crystal; symmetry; theory; remark; result; experimental value
MgSc2TaN4; P2/m; r2SCAN; -; ΔEf -1.76 eV per atom; -
Ba6IrPtAg2; R3; r2SCAN; -; ρλ product along the least favorable axis 38.4 ×10⁻¹⁶ Ω m²; -
C13H20BNO2; P-1; HSE06; -; "calculated smallest direct gap 5.07 eV; calculated Eg (with SOC) 5.07 eV"; -
Ca12Cu5In; Immm; r2SCAN; -; ΔEf -0.11 eV per atom; -
Cu3ScSe3; R-3; r2SCAN; -; "in-plane (ab) hole effective mass 0.45 mₑ; hole effective mass along the c axis 0.79 mₑ"; -
Rb2CePaTe4; P2/m; r²SCAN+rVV10; -; "first-neighbor distance r(Pa–Te) 3.16 Å; first-neighbor distance r(Ce–Te) 3.21 Å; first-neighbor distance r(Rb–Te) 3.61 Å"; -
TiTa4Fe5; P4/mmm; r2SCAN; -; "volume dependence of the magnetic moment, ∂ln m/∂ln V 3.04; bulk modulus 191 GPa"; -
YSc4Se5; Immm; r2SCAN; -; "modulus of rigidity 43.1 GPa; Young's modulus 111 GPa; ν 0.29; ρ_calc 5.22 g/cm^3; bulk modulus 86.8 GPa; universal anisotropy index (5G_V/GR + KV/KR − 6) 2.3"; -
La3Mg11; Immm; r2SCAN; -; magnetization M 0.11 μ_B/atom; -
Hf5NbRu6; Immm; r2SCAN; -; mean interband ε″ (800–2500 nm) 30; -
Ca6ScS8; Fm-3m; r2SCAN; -; ΔEf -2.25 eV per atom; -
Cs2LiNbS4; P-1; r²SCAN+rVV10; -; energy separation ΔE to the next valence band 0.00 eV; -
Rb2CaNpO6; Fm-3m; r2SCAN; -; "L* (CIELAB colour) 48; a* coordinate in CIELAB color space -2; b* value -14; CIE 1976 a,b chroma 15"; -
Sm3NS3; Pnma; r2SCAN; 4f levels left out; "band gap pressure coefficient -75.9 meV/GPa; calculated band gap volume deformation potential 4.86 eV; calculated direct-gap volume deformation potential aV 4.86 eV; bulk modulus 64.0 GPa"; -
Ca2HfZrO6; P21/c; r2SCAN; -; "calculated smallest direct gap 4.77 eV; calculated Eg (with SOC) 4.74 eV"; -
Al(OH)2Br·2H2O; C2/c; r²SCAN+rVV10; -; "size of the Br NMR quadrupolar coupling CQ 22.4 MHz; highest nuclear quadrupole resonance frequency of bromine 12.3 MHz"; -
Ag2NiPO4; Pmn21; r²SCAN+U; -; "O 2p electron count per atom (filled states) 5.1; EF-referenced center of mass of the occupied O 2p partial DOS -5.30 eV"; -
CeIn2GaI6; R3; r²SCAN+U shifted to the HSE06 gap; -; "E_onset (direct absorption, α = 1/μm) 3.43 eV; calculated energy difference ΔE (absorption onset minus band gap) 0.43 eV; E_onset (direct absorption, α = 10/μm) 4.38 eV; direct absorption coefficient at 589 nm 0.00 per μm; limiting efficiency of a 0.5-micrometre-thick solar cell based on the direct absorption spectrum 1.5 %"; -
CuNi2AsO6; P1; r²SCAN+U; -; "size of the As NMR quadrupolar coupling CQ 12.5 MHz; highest nuclear quadrupole resonance frequency of arsenic 6.36 MHz"; -
LaIrSn; Pnma; r2SCAN; -; "principal EFG component Vzz at the La site 8.38 ×10²¹ V/m²; La quadrupolar asymmetry parameter ηQ 0.25; size of the La NMR quadrupolar coupling CQ 41.7 MHz; highest nuclear quadrupole resonance frequency of lanthanum 8.89 MHz; principal EFG component Vzz at the Sn site -8.54 ×10²¹ V/m²; Sn quadrupolar asymmetry parameter ηQ 0.80"; -
Sr2Cu4BiSb3; P-4m2; r2SCAN; -; atomic volume 23.0 Å³ per atom; -
La3SnO; C2/m; r²SCAN+rVV10; -; "elastic constant C11 76.9 GPa; elastic constant C12 56.6 GPa; elastic constant C13 49.5 GPa; elastic constant C22 85.6 GPa; elastic constant C23 34.7 GPa; elastic constant C33 80.6 GPa"; -
K3Cr2Cl7; I4/mmm; r²SCAN+U+rVV10; -; atomic volume 25.2 Å³ per atom; -
GeO2; Fddd; r²SCAN+SOC; -; r²SCAN bandgap including SOC 4.13 eV; GeO2 (rutile, P42/mnm): band gap = 4.68 eV (10 K, optical absorption)